optB88-vdW gives neutral antisite Se on the Te sublattice (SeTe) in W<sub>2</sub>S<sub>2</sub>SeTe (space group P3m1, trigonal) (24 atoms per supercell) a calculated maximum bandgap in the neighbourhood of the Fermi energy of 0.586 eV and a calculated HOMO-LUMO energy gap ΔE<sub>HL</sub> of 0.586 eV.
RPBE gives Au substituting for Zn in Cd3ZnS3Se (space group Ima2) (1 in 4) a calculated maximum bandgap in the neighbourhood of the Fermi energy of 1.039 eV and a calculated HOMO-LUMO energy gap ΔE<sub>HL</sub> of 0.000 eV.
HSE06@PBE gives Li2HgI4 (space group P-42m) (remark: doubtful) a calculated maximum bandgap in the neighbourhood of the Fermi energy of 2.550 eV.
PBEsol+U predicts that neutral antisite Se on the Mn sublattice (SeMn) in ordered MnS<sub>0.5</sub>Se<sub>0.5</sub> (space group R-3m, rhombohedral) (28 atoms per supercell) (remark: doubtful: the moment doesn't fit the electron count, so bands are partly filled on this k-mesh) has a calculated maximum bandgap in the neighbourhood of the Fermi energy of 0.813 eV and a calculated HOMO-LUMO energy gap ΔE<sub>HL</sub> of 0.000 eV.
HSE06@PBE predicts that Se substituting for S in Ga2CS (space group R3m) (1 in 7) has a calculated maximum bandgap in the neighbourhood of the Fermi energy of 1.659 eV and a calculated HOMO-LUMO energy gap ΔE<sub>HL</sub> of 1.659 eV.
HSE06 predicts that Bi-site Pb (PbBi) in AlFe<sub>2</sub>BiO<sub>6</sub> (space group R3, rhombohedral) (site fraction 1/4) has a calculated maximum bandgap in the neighbourhood of the Fermi energy of 2.099 eV, a calculated HOMO-LUMO energy gap ΔE<sub>HL</sub> of 2.099 eV, a total spin magnetic moment of the cell of 3 μ_B and a highest spin magnetic moment among all atomic sites of 3.953 μ_B.
r2SCAN gives P-site Te (TeP) (site 5 of 8) in ordered In<sub>0.5</sub>Al<sub>0.5</sub>P (space group R3m, rhombohedral) (12.5% Te-doped) a calculated maximum bandgap in the neighbourhood of the Fermi energy of 1.084 eV and a calculated HOMO-LUMO energy gap ΔE<sub>HL</sub> of 0.000 eV. As measured, In0.5Al0.5P (alloy, F-43m) has a smallest direct gap of 2.69 eV (film, 5 K).
HSE06@PBE predicts that B1 CaSe has a calculated maximum bandgap in the neighbourhood of the Fermi energy of 3.071 eV and a calculated HOMO-LUMO energy gap ΔE<sub>HL</sub> of 3.071 eV. In experiments on CaSe (Fm-3m), the band gap is 3.85 eV (NaCl structure, 2 K, indirect, X-Gamma).